First-principles data

## MgHgSe2 (space group Pna21)
PBEsol results
atomic volume: 27.4 Å3/atom

## MnRhCl6 (space group C2), sheet, 2 layers
LDA results
net magnetic moment μ: 0.50 μB per atom

## CaBe2Ge2-type YIr2Si2, V_Si[0] defect (5-fold site), supercell size: 30 atoms, reference: pure elements
PBEsol results
energy of formation: 4.05 eV

## Co3Zn2Ge2, slab model of the (0001) surface, roughly 13 angstroms thick, using the ordered phase's crystallographic axes, outermost zinc atoms replaced by cadmium
r2SCAN results
DOS within ~0.2 eV of E_F: 0.623 states/eV per atom

## Pt3AgCu8 (space group C2/m), (001) surface, 12.8 Å film
r2SCAN+rVV10 results
remark: doubtful
DOS within ~0.2 eV of E_F: 0.341 states/eV per atom

## Y3ScPt12 (space group P4/mmm), Zr_Y defect (site 2 of 2), 1 in every 6 substituted
MACE-MPA-0 (machine-learned potential) results
substitution energy E_sub: -0.30 eV

## PdSiS3 (space group C2/m)
rev-vdW-DF2 results
ΔH_f: -0.62 eV atom⁻¹

## TiMnIrZn, slab model of the (110) surface, thickness ≈ 8 Å
r2SCAN results
remark: doubtful
net magnetic moment μ: 0.73 μB per atom

## InGa2Al4N7 (space group R3m), V_Al[0] defect (site 3 of 4), supercell size: 42 atoms
r2SCAN+D3(BJ)-ATM results
remark: doubtful: the moment doesn't fit the electron count, so bands are partly filled on this k-mesh
net spin magnetisation per cell: 2.75 μ_B
maximum spin magnetic moment on a single atom: 0.582 μ_B

## Pb4SeTeS2 (space group Cmmm)
SevenNet-0 (machine-learned potential) results
ω_max(Γ) of the simulation cell: 179.3 1/cm

## Sc6NiGa2 (space group P-62m), V_Ga[0] defect, supercell size: 27 atoms
GAM results
DOS within ~0.4 eV of E_F: 1.437 states/eV per atom
net spin magnetisation per cell: 0.004 μ_B
maximum spin magnetic moment on a single atom: 0.001 μ_B

## Ir2Cu3Al3 (space group P3m1)
SevenNet-0 (machine-learned potential) results
remark: without LO-TO splitting
ω_max(Γ): 325 1/cm

## Cu4Zn3 (space group I4/mmm)
r2SCAN results
DOS within ~0.4 eV of E_F: 0.253 states/eV per atom

## ZrTi3Se8, V_Se[0] defect (next to 2 Ti and 1 Zr) in a sheet, supercell size: 36 atoms
r2SCAN results
vertical distance between the top and bottom atoms: 3.302 Å
mean outward displacement of first-shell atoms from the defect site: 0.396 Å
greatest distance moved by any host atom: 0.413 Å

## BaAg2Al(10-10) (space group P6_3/mmc), 11.9-Å-thick slab
r2SCAN results
DOS within ~0.2 eV of E_F: 0.615 states/eV per atom

## ScNbB3 (space group Cmcm)
r2SCAN results
DOS within ~0.2 eV of E_F: 0.279 states/eV per atom

## InAg6Al (space group P4/mmm)
AM05 results
theoretical band gap E_g: 0.00 eV

## CdGeO3 (space group R-3c)
SCAN results
direction-averaged hole mass m_h (harmonic mean): 1.928 m_e

## PdBiAs (space group P213), (001) surface, 12.7 Å film
PBEsol results
γ_surf: 0.66 J/m2

## alpha-cristobalite GeO2
DD-PBE0 results
theoretical widest gap in the density of states around E_F: 7.404 eV
theoretical HOMO-LUMO energy gap ΔE_HL: 7.404 eV
measured: GeO2 (rutile, P42/mnm): band gap = 4.68 eV (10 K, optical absorption)

## La2NiN2 (space group I4/mmm), V_Ni[0] defect, supercell size: 25 atoms, reference: pure elements
r2SCAN+rVV10 results
energy of formation: 1.41 eV

## W3MoS5Te3 (space group P1), P_S defect (site 4 of 5), 1 in every 10 substituted
LDA results
remark: doubtful: it includes the strain energy of another functional's geometry
substitution energy E_sub: 1.77 eV

## Al2In4N4SbP (space group Cm)
PBEsol results
ΔH_f: -0.18 eV atom⁻¹

## TiSi3O8 (space group P3m1)
HSE06 results
remark: doubtful
average electron effective mass: 4.42 m_e